Simulation summary

Calculations on orthorhombic In3AuPAs3 [Amm2] with SevenNet-l3i5 (machine-learned potential) yield a volume of 27.6 Å³/atom.
With GGA-PBE, we obtain for cubic perovskite YAlO3 [Pm-3m] a volume of 10.2 Å³/atom. Measurements on YAlO3 (P63/mmc) find a volume of 12.34 Å³/atom (diffraction).
With r²SCAN, we obtain for D024 Pd3Hf [P6_3/mmc] a volume of 15.8 Å³/atom. In experiments on it, the volume is 15.57 Å³/atom (diffraction).
With GGA-PBE, we obtain for tetragonal Co4Al3Fe intermetallic [P4/mmm] a volume of 11.7 Å³/atom.
With PET-OMAD-S (machine-learned potential), we obtain for MgHfSc2 [Pmm2] (at 8 GPa) a volume of 19.9 Å³/atom.
Calculations on 2H-WSe2 [P6_3/mmc] with GFN1-xTB (tight binding) yield a volume of 18.9 Å³/atom. Measurements on it find a volume of 20.15 Å³/atom (diffraction).
Calculations on monoclinic Ge3CoAs3 [P2_1] with GGA-PBE yield a volume of 19.0 Å³/atom.
Calculations on hexagonal Cu5Co3 intermetallic [P-6m2] (external pressure of 8 GPa) with MEAM (force field) yield a volume of 12.3 Å³/atom.
With MACE-MPA-0 (machine-learned potential), we obtain for sinoite (Si2N2O) a volume of 12.2 Å³/atom. In the lab, it shows a volume of 11.70 Å³/atom (diffraction).
With GFN1-xTB (tight binding), we obtain for tetragonal Ag [I4/mmm] (remark: doubtful: it relaxed to a cell whose proportions differ from the given one's by over 8%) a volume of 19.1 Å³/atom. Experimentally, Ag (Fm-3m) has a volume of 16.87 Å³/atom (diffraction).
With r2SCAN+rVV10, we obtain for Ta2Mo2SeTe7 [Pm] a volume of 25.6 Å³/atom.
With SCAN, we obtain for C [Fd-3m] a volume of 5.6 Å³/atom. Experimentally, it has a volume of 5.67 Å³/atom (diffraction).
Calculations on rhombohedral barium gold scandium oxide Ba2Au3Sc3O8 [R32] with MACE-MPA-0 (machine-learned potential) yield a volume of 16.2 Å³/atom.
With GGA-PBEsol, we obtain for tetragonal LuSi2NbO8 [I-4m2] (biaxially strained by +3.6% in the (100) plane) a volume of 11.3 Å³/atom.
With r2SCAN+rVV10, we obtain for hexagonal GeHfO4 [P-6m2] a volume of 25.1 Å³/atom. Experiment gives GeHfO4 (I41/a) a volume of 10.34 Å³/atom (diffraction).
With PET-OMat-S (machine-learned potential), we obtain for orthorhombic GeSc2SeTe3 [Imm2] (biaxially strained by -1.5% in the (100) plane) a volume of 27.8 Å³/atom.